Calculated properties

We ran HSE06 on NbNi8InGa6 [#221] and found that its calculated VBM–CBM gap is 0.0 eV. We ran r2SCANh on Zn12Sn12BiAs6P17 [#1] and found that its calculated VBM–CBM gap is 1.3 eV. When AgCu2TaS4 [#111] is calculated with DD-r2SCANH with spin-orbit coupling, the calculated VBM–CBM gap is 3.2 eV. When TlIn3P4 [#215] is calculated with G0W0 with spin-orbit coupling, the calculated VBM–CBM gap is 0.7 eV. When MgZnPtO4 [#74] is calculated with HSE06, the calculated VBM–CBM gap is 2.7 eV. We ran r2SCAN+rVV10 on Li4CdSi2Te3Se4 [#5] and found that its calculated VBM–CBM gap is 2.6 eV. We ran evGW0 on K2PtC2 [#164] and found that its calculated VBM–CBM gap is 2.2 eV. When PaVSiO7 [P213] is calculated with r2SCAN, the calculated VBM–CBM gap is 3.4 eV. When Mg5Ga2O8 [#71] is calculated with HSE06, the calculated VBM–CBM gap is 4.9 eV. We ran DD-r2SCANH with spin-orbit coupling on vacancy-ordered double perovskite cesium platinum iodide and found that its calculated VBM–CBM gap is 1.8 eV. In the lab, it shows an optical gap of 1.3 eV (powder, UV-vis-NIR with integrating sphere). We ran r2SCAN+rVV10 on CaSiS3 [C2/c] and found that its calculated VBM–CBM gap is 3.0 eV. We ran HSE06 on BiAs3O6 [#7] and found that its calculated VBM–CBM gap is 4.7 eV. We ran HSE06 on Re4As6S3 [#160] and found that its calculated VBM–CBM gap is 0.2 eV. We ran r2SCAN+rVV10 on NaReN2 [#194] and found that its calculated VBM–CBM gap is 0.3 eV. When LuZn(PO4)(SO4) [I-4m2] is calculated with HSE06, the calculated VBM–CBM gap is 6.0 eV. When chalcopyrite BeSiP2 is calculated with HSE06, the calculated VBM–CBM gap is 1.9 eV. When NaLi2Al3Sb2Te2Br2 [P-4m2] is calculated with DD-RSH-CAM with spin-orbit coupling, the calculated VBM–CBM gap is 2.4 eV. When GdCu18In8Ga9O36 [#164] is calculated with r2SCAN, the calculated VBM–CBM gap is 0.9 eV. We ran HSE06 on Sr2CoTaO6 [P63/mmc] and found that its calculated VBM–CBM gap is 4.4 eV. When In4SnS8 [R3m] is calculated with HSE06, the calculated VBM–CBM gap is 1.3 eV. Experiment gives In4SnS8 (Fd-3m) a band gap of 2.0 eV (approximate). We ran an optimally tuned hybrid with spin-orbit coupling on CsAlTe2 [#15] and found that its calculated VBM–CBM gap is 3.6 eV. When ScInO3 [#73] is calculated with HSE06, the calculated VBM–CBM gap is 4.2 eV. When SiHSeF [Pm] is calculated with HSE06, the calculated VBM–CBM gap is 4.4 eV. We ran r2SCAN+rVV10 on NaAgSc2O4 [#10] and found that its calculated VBM–CBM gap is 2.6 eV. When HfMo [#221] is calculated with r2SCAN, the calculated VBM–CBM gap is 0.0 eV. We ran r2SCAN+rVV10 on Cs2HfS4 [#61] and found that its calculated VBM–CBM gap is 2.5 eV. When CuAlSi2O6 [#15] is calculated with HSE06, the calculated VBM–CBM gap is 3.8 eV. We ran r2SCAN+rVV10 on CaLa7Si8Te24 [#146] and found that its calculated VBM–CBM gap is 0.0 eV. We ran B3LYP on Ca2PbSnSi2O10 [#2] and found that its calculated VBM–CBM gap is 4.1 eV. We ran HSE06 on NaHoGe2Te4 [#6] (remark: 4f levels left out) and found that its calculated VBM–CBM gap is 1.2 eV. When K2NiF4-type barium orthostannate is calculated with r2SCAN+rVV10, the calculated VBM–CBM gap is 3.5 eV. We ran HSE06 on Cs3RbTe [#221] and found that its calculated VBM–CBM gap is 0.0 eV.